Calculated properties

HSE06 predicts that a slab cut parallel to the (11-20) plane of MgAl2Si2 (magnesium aluminum silicide) (about 8 Å thick (on the ordered crystal's own axes), with Tl for the outermost Al) (remark: doubtful) has a work function φ of 3.87 eV. PBE gives the (010) facet of Ca2AgZn intermetallic (space group Amm2, no. 38) (4.0 Å film) a work function φ of 1.88 eV. LDA gives the (11-20) surface of AuPdSn2 (space group P-3m1) (6.3 Å film) a work function φ of 4.49 eV. PBE gives a (001)-oriented B27 FeB surface (6.0 Å film) a work function φ of 4.66 eV. Measurements on FeB (Pnma) find a work function of 3.6 eV. PBE predicts that a (110)-oriented half-Heusler YAuPb surface (11.9 Å film) has a work function φ of 3.58 eV. r2SCAN+rVV10 gives the (11-20) surface of NiTeSe (space group P3m1) (9.2 Å film) a work function φ of 4.90 eV. PBEsol predicts that the (100) facet of FeCoTe2 (iron cobalt telluride) (space group Imm2, no. 44) (7.9 Å film) has a work function φ of 4.58 eV. r2SCAN+rVV10 predicts that the (100) facet of W2Mo intermetallic (space group C2/m, no. 12) (9.5 Å film) has a work function φ of 4.12 eV. MS2 predicts that the (11-20) facet of W6Mo intermetallic (space group R-3, no. 148) (6.0 Å film) has a work function φ of 4.53 eV. PBE gives a slab cut parallel to the (010) plane of TiGe2 (titanium germanide) (about 11 Å thick, with Si for the outermost Ge) a work function φ of 4.58 eV. HSE03 predicts that As substituting for S in a sheet of GeS (1 in 16) (remark: doubtful) has a work function φ of 4.83 eV. PBE predicts that the (100) surface of TaP2 (space group C2/m) (15.4 Å film) has a work function φ of 3.79 eV. revPBE gives the (0001) facet of Rh3Si2 (rhodium silicide) (space group P-3m1, no. 164) (20.2 Å film) a work function φ of 4.37 eV. LDA gives an ultrathin sheet of FeSe (iron selenide) (space group P4/nmm, no. 129) (4 layers) (remark: doubtful) a work function φ of 4.59 eV. As measured, FeSe (P4/nmm) has a work function of 5.05 eV (on the (001) face, by laser photoemission, on a cleaved crystal). r2SCAN gives a (110)-oriented PaSO surface (space group F-43m, no. 216) (8.4 Å film) (remark: doubtful: the cells may differ in a second way, such as a distortion that only some of them made, so their differences needn't come from the stated change) a work function φ of 3.73 eV. rev-vdW-DF2 predicts that a (001) film of NiSi (about 8 Å thick, with Ge for the outermost Si) has a work function φ of 4.75 eV. PBEsol predicts that the (100) facet of TiW4 intermetallic (space group C2/m, no. 12) (6.4 Å film) has a work function φ of 4.44 eV. r2SCAN+rVV10 gives a (111)-oriented bcc In surface (5.5 Å film) a work function φ of 4.23 eV. Measurements on In (I4/mmm) find a work function of 4.12 eV. r2SCAN gives the (11-20) surface of CaMn2PAs (space group P3m1) (7.5 Å film) (remark: doubtful) a work function φ of 3.65 eV. PBE predicts that the (110) facet of NaIn intermetallic (space group Pm-3m, no. 221) (16.1 Å film) has a work function φ of 2.79 eV. r2SCAN+D3(BJ) gives the (010) surface of Nb2As3P (space group Cm) (10.0 Å film) a work function φ of 4.49 eV. PBE+D3(BJ) gives a sheet of Zn2NCl (space group P3m1) (4 layers) (remark: doubtful) a work function φ of 3.01 eV. PBE+D3(BJ) predicts that a (111)-oriented body-centered cubic Au surface (4.8 Å film) has a work function φ of 5.57 eV. Experimentally, Au (Fm-3m) has a work function of 5.31 eV ((111) face). PBE gives a (100)-oriented ZrSiTe surface (space group P4/nmm, no. 129) (3.7 Å film) a work function φ of 4.51 eV.